Computed values

We ran WC on YGa₂N₃ (yttrium gallium nitride) (Immm, no. 71) and found that its calculated band gap is 0.93 eV.
When ZrGeO₄ (P4̄m2, no. 115) (at the lattice parameters of ZrTiO₄) is calculated with GW (G0W0 from PBE), the calculated band gap is 1.56 eV.
In experiments on unstrained PbTiO3 (I4/m), the volume is 14.65 Å³/atom (293 K, diffraction). We ran PET-MAD-S 1.6 (machine-learned potential) on pre-perovskite PbTiO3 (I4/m) (+1.5% biaxial strain in the (001) plane) and found that its volume is 15.0 Å³ per atom.
When SrBi2Ta2O9 (I4/mmm) is measured, the volume is 13.85 Å³/atom (diffraction). When SrBi2Ta2O9 (I4/mmm) is calculated with r²SCAN, the volume is 13.5 Å³ per atom.
We ran MACE-MPA-0 (machine-learned potential) on SrTi2GeO6 (P4/mmm) and found that its shear modulus (Hill average) is 84.38 GPa, its Young's modulus (Hill average) is 217.1 GPa, its elastic constant C11 is 289.3 GPa, its elastic constant C12 is 108.0 GPa, its elastic constant C13 is 107.7 GPa and its elastic constant C33 is 299.7 GPa.
Measurements on unstrained MgF2 (P42/mnm) find a volume of 10.73 Å³/atom (diffraction). We ran rSCAN on fluorite MgF₂ (Fm3̄m, no. 225) (uniaxially strained by -2% along [110]) and found that its volume is 9.7 Å³ per atom.
When Pb2ZrTiO6 (P4mm) is calculated with revTPSS (remark: doubtful: it includes the strain energy of another functional's geometry), the energy of formation is -2.43 eV per atom.
As measured, FePt (P4/mmm) has a saturation moment per atom of 1.7 μB (magnetization). We ran PW91 on FePt intermetallic (Pm3̄m, no. 221) (remark: not the ground state) and found that its net moment is 1.76 μB per atom.
We ran GGA-PBEsol on SbGaAs2 (Cm) and found that its mean distance from the Sb site to its 4 nearest neighbours is 2.829 Å.
When Nb₅N₆ (niobium nitride) (P6₃/mcm, no. 193) is calculated with r²SCAN, the energy of formation is -1.34 eV per atom.
When Pb₄Sn₃Se₇ (lead tin selenide) (R3̄m, no. 166) (ordered R3̄m structure with 14% unlike-atom pairs) is calculated with LDA, the density is 7.707 g/cm³, the mean distance to the nearest neighbour is 2.981 Å, the lattice constant a is 4.229 Å and the lattice constant c is 72.54 Å.
When ordered Hf₀.₂₅Zr₀.₇₅N (Cmmm, no. 65) (-1.6% (010) biaxial strain) is calculated with GGA-PBE, the longest distance from Zr to its first shell of neighbours is 2.342 Å and the strain normal to the (010) plane is 0.625 %.
When a free-standing 2D crystal of ordered W₀.₅Mo₀.₅Te₂ is calculated with GGA-PBE, the lattice constant a is 3.549 Å, the lattice constant b is 6.147 Å, the mean distance to the nearest neighbour is 2.731 Å and the height between the outermost atoms is 3.617 Å.
We ran PBEsol+D3 on ordered Zn₀.₂₅Cd₀.₇₅O (P4̄3m, no. 215) (uniaxially strained by +2.25% along [001]) and found that its volume is 15.0 Å³ per atom.
We ran rev-vdW-DF2 on MnVN₂Br₂ (P6̄m2, no. 187) and found that its volume is 17.2 Å³ per atom.
We ran GGA-PBE on SnGeSi₄ (P3m1, no. 156) and found that its lowest optical phonon at the zone centre (negative if imaginary) is 59.61 cm⁻¹.
We ran PET-MAD-S 1.6 (machine-learned potential) on ScAl3C3 (P63/mmc) and found that its elastic constant C44 is 146.5 GPa, its Poisson's ratio (Hill average) is 0.162, its longitudinal speed of sound in a polycrystal is 10.01 km/s, its transverse speed of sound in a polycrystal is 6.357 km/s and its elastic Debye temperature is 918.9 K.
When PtH4 (I41md) (-2% biaxial strain in the (001) plane) is calculated with GGA-PBEsol, the lowest optical phonon at the zone centre (negative if imaginary) is 123.2 cm⁻¹.
When Ge₂BiSb₃Te₄Se₄ (Cm, no. 8) is calculated with PET-OMAD-S (machine-learned potential), the energy of formation is -0.09 eV per atom.
We ran r2SCAN+rVV10 on ordered W₀.₅Mo₀.₅S₂ (Pmma, no. 51) (under an applied pressure of 4 GPa) and found that its volume is 16.9 Å³ per atom.
We ran GGA-PBE on ordered Zr₀.₂₅Hf₀.₇₅O₂ (P2/m, no. 10) and found that its energy of formation is -3.42 eV per atom.
When a free-standing 2D crystal of TiBr₃ (titanium bromide) is calculated with r²SCAN, the electron affinity is 4.92 eV.
When RuAl₂ intermetallic (I4/mmm, no. 139) (uniaxially strained by -1.5% along [100]) is calculated with GGA-PBE, the lowest optical phonon at the zone centre (negative if imaginary) is 246.0 cm⁻¹.
We ran GGA-PBEsol on HfCd₂ intermetallic (Fd3̄m, no. 227) (at the lattice parameters of HfZn₂) and found that its density of states within about 0.2 eV of the Fermi level is 1.145 states/eV per atom, its shear modulus (Hill average) is 115.0 GPa, its Young's modulus (Hill average) is 307.0 GPa, its elastic constant C11 is 453.1 GPa, its elastic constant C12 is 238.8 GPa and its elastic constant C44 is 120.5 GPa.
Measurements on Ta (Im-3m) find a volume of 18.01 Å³/atom (diffraction). When body-centered cubic Ta is calculated with BLYP, the volume is 18.8 Å³ per atom.
When Ge3Si3N8 (P-6) (at 5 GPa) is calculated with MACE-MPA-0 (machine-learned potential), the volume is 11.3 Å³ per atom.
We ran SevenNet-l3i5 (machine-learned potential) on TiGe2TaO6 (Fm-3m) and found that its lowest optical phonon at the zone centre (negative if imaginary) is -201.8 cm⁻¹.
We ran GGA-PBEsol on Ru4CuAl5 (P-6m2) (on the lattice of Ag4CuAl5) and found that its mean distance to the nearest neighbour is 2.678 Å and its mean distance from the Ru site to its 12 nearest neighbours is 2.782 Å.
When BaMg₂Bi₂ intermetallic (P3̄m1, no. 164) is calculated with PET-OMAD-S+D3(BJ) (machine-learned potential), the lowest optical phonon at the zone centre (negative if imaginary) is 54.97 cm⁻¹.
When Li4SrTe2Br2 (P4/mmm) is calculated with r²SCAN, the energy of formation is -1.49 eV per atom.
We ran PBE+D3(BJ) on WMoS₂Se₂ (P3m1, no. 156) (+2% uniaxial deformation along [112̄0], cell otherwise fixed) and found that its mean distance to the nearest neighbour is 2.447 Å, its shortest distance from S to its first shell of neighbours is 2.403 Å and its longest distance from S to its first shell of neighbours is 2.423 Å.
Experiment gives In0.25Ga0.75N (alloy, P63mc) a band gap of 2.55 eV (film, 105 nm, 295 K, optical transmission). When ordered In₀.₂₅Ga₀.₇₅N (P3m1, no. 156) is calculated with HSE06@PBE, the calculated smallest direct gap is 1.435 eV.